Band gap: calculated and measured

Bi4GeTe7 (P-3m1)
- lab: 0.21 eV (electrical resistivity)
- lab: 0.22 eV (0 K)
- lab: 0.17 eV (layered, alternating Bi2Te3 quintuple and GeBi2Te4 septuple layers, PbBi4Te7 type, single crystal, 23 K, ARPES)
- calculated, GW (G0W0 from PBE): 0.62 eV
- calculated, DFT-HSE06: 0.95 eV
- calculated, DFT-PBEsol: 0.35 eV
- calculated, DFT-r2SCAN: 0.62 eV
- calculated, DFT-PBE: 0.43 eV
- calculated, GW (G0W0 from PBEsol): 0.78 eV
- calculated, DFT (LDA): 0.34 eV
- calculated, GW (G0W0 from r²SCAN): 0.99 eV

Nb2SiTe4 (P21/c)
- lab: 0.39 eV (monoclinic layered, 77 K, scanning tunnelling spectroscopy)
- lab: 0.3 eV (monoclinic layered, single crystal, 77 K, ARPES)
- calculated, DFT-HSE06: 0.35 eV
- calculated, DFT-PBE: 0.25 eV
- calculated, rev-vdW-DF2: 0.11 eV
- calculated, DFT-r2SCAN: 0.22 eV
- calculated, r²SCAN+rVV10: 0.16 eV

β-OsP4
- lab: 0.6 eV (h, triclinic, powder, 450 to 500 K, thermal gap, twice the resistivity activation energy, resistivity vs temperature)
- calculated, TASK: 1.65 eV
- calculated, DFT (LDA): 1.19 eV
- calculated, DFT-PBEsol: 1.19 eV
- calculated, WC: 1.20 eV
- calculated, DFT-r2SCAN: 1.47 eV
- calculated, HISS: 2.39 eV
- calculated, optB88-vdW: 1.31 eV
- calculated, DFT-HSE06: 1.99 eV

wurtzite ZnS (P63mc)
- lab: 3.91 eV (2H, 2 K, gap at Gamma)
- lab: 3.87 eV
- lab: 3.89 eV (2H)
- calculated, evGW0, on the r²SCAN structure: 3.97 eV
- calculated, DFT (LDA): 2.12 eV
- calculated, GW (G0W0 from PBE): 3.41 eV
- calculated, GW (G0W0 from LDA): 3.46 eV
- calculated, GW (G0W0 from PBEsol): 3.40 eV
- calculated, DFT-PBE: 2.08 eV
- calculated, DFT-HSE06: 3.44 eV
- calculated, GW (G0W0 from r²SCAN): 3.76 eV

PdTl2 (I4/mcm)
- lab: 0 eV (C16, a metal, no gap)
- calculated, r²SCAN+SOC: 0.00 eV
- calculated, DFT-PBE: 0.00 eV
- calculated, r²SCAN+rVV10: 0.00 eV
- calculated, DFT-HSE06: 0.00 eV
- calculated, DFT-r2SCAN: 0.00 eV
- calculated, SG4: 0.00 eV
- calculated, HSEsol+SOC: 0.00 eV
- calculated, DFT-PBEsol: 0.00 eV

Ni2B (I4/mcm)
- lab: 0 eV (metallic, no gap)
- calculated, BEEF-vdW: 0.00 eV
- calculated, DFT-PBEsol: 0.00 eV
- calculated, DFT-PBE: 0.00 eV
- calculated, DFT-HSE06: 0.00 eV
- calculated, mBEEF: 0.00 eV
- calculated, PBEsol+DMFT: 0.00 eV
- calculated, AM05: 0.00 eV
- calculated, LAK: 0.00 eV

YMnO3 (P63cm)
- lab: 1.28 eV (optical gap, hexagonal, single crystal, 298 K, absorption edge)
- lab: 1.35 eV (optical gap, powder, absorption edge)
- calculated, rVV10: 0.58 eV
- calculated, PBE0: 3.40 eV
- calculated, DFT-PBEsol: 0.55 eV
- calculated, DFT-r2SCAN: 0.99 eV
- calculated, DFT-PBE: 0.61 eV
- calculated, DFT (LDA): 0.50 eV
- calculated, revPBE: 0.59 eV
- calculated, HSE06, on the r²SCAN+U structure: 2.59 eV

CrI3 (C2/m)
- lab: 1.14 eV (optical gap, single crystal, 300 K, transmittance and reflectance)
- calculated, r²SCAN+U+rVV10: 1.07 eV
- calculated, r²SCAN+rVV10: 1.22 eV
- calculated, DFT-HSE06: 1.74 eV

Pb2Pd(SeO3)2Cl2 (P21/c)
- lab: 1.96 eV (powder, diffuse reflectance absorption edge)
- calculated, DFT-HSE06: 3.02 eV
- calculated, DFT-r2SCAN: 1.85 eV

LuCu2Si2 (I4/mmm)
- lab: 0 eV (a metal, no gap)
- calculated, DFT-PBE: 0.00 eV
- calculated, DFT-HSE06: 0.00 eV
- calculated, r²SCAN-L: 0.00 eV
- calculated, MS2: 0.00 eV
- calculated, DFT (LDA): 0.00 eV
- calculated, DFT-r2SCAN: 0.00 eV
- calculated, DFT-PBEsol: 0.00 eV
- calculated, r²SCAN+SOC: 0.00 eV

Y5Rh4Ge10 (P4/mbm)
- lab: 0 eV (tP38 (Co4Sc5Si10 type), a metal, no gap)
- calculated, DFT-r2SCAN: 0.00 eV

BaHgSnS4 (Ama2)
- lab: 2.77 eV (powder)
- calculated, evGW0: 3.39 eV
- calculated, DD-RSH-CAM with spin-orbit coupling: 3.51 eV
- calculated, DFT-HSE06: 2.92 eV
- calculated, r²SCAN+rVV10: 2.30 eV
- calculated, DFT-PBE: 1.83 eV
- calculated, GW (G0W0 from r²SCAN): 3.22 eV
- calculated, DFT-r2SCAN: 2.32 eV

Cu2CdGeSe4 (I-42m)
- lab: 1.29 eV (300 K)
- lab: 1.2 eV (α, stannite type)
- calculated, DFT-r2SCAN: 0.16 eV
- calculated, HSE03: 0.53 eV

Cs3Bi2I6Cl3 (P-3m1)
- lab: 2.07 eV (optical gap)
- calculated, DD-RSH-CAM with spin-orbit coupling, on the r²SCAN+rVV10 structure: 2.68 eV
- calculated, DFT-HSE06: 2.76 eV
- calculated, revPBE+D3: 2.08 eV
- calculated, an optimally tuned hybrid with spin-orbit coupling, on the r²SCAN+rVV10 structure: 2.67 eV
- calculated, DFT-PBEsol: 1.89 eV
- calculated, DFT (LDA): 1.68 eV
- calculated, QSGW with the vertex, on the r²SCAN+rVV10 structure: 3.68 eV
- calculated, HLE17, on the r²SCAN+rVV10 structure: 2.55 eV

r-BN (R3m)
- lab: 5.95 eV (optical gap, 3-layer polytype, 8 K, micro-photoluminescence)
- calculated, mTASK: 6.10 eV
- calculated, DFT (LDA): 3.92 eV
- calculated, PBEsol0: 6.04 eV
- calculated, GW (G0W0 from r²SCAN): 6.43 eV
- calculated, DFT-PBEsol: 3.99 eV
- calculated, GW (G0W0 from PBE): 5.69 eV
- calculated, PBE0@PBE: 6.09 eV
- calculated, DFT-r2SCAN: 4.65 eV

Pd2ZrIn (Fm-3m)
- lab: 0 eV (Heusler, a metal, no gap)
- calculated, DFT (LDA): 0.00 eV
- calculated, optB88-vdW: 0.00 eV
- calculated, DFT-PBEsol: 0.00 eV
- calculated, DFT-PBE: 0.00 eV
- calculated, PBEsol+DMFT: 0.00 eV
- calculated, MS2: 0.00 eV
- calculated, DFT-HSE06: 0.00 eV
- calculated, DFT-r2SCAN: 0.00 eV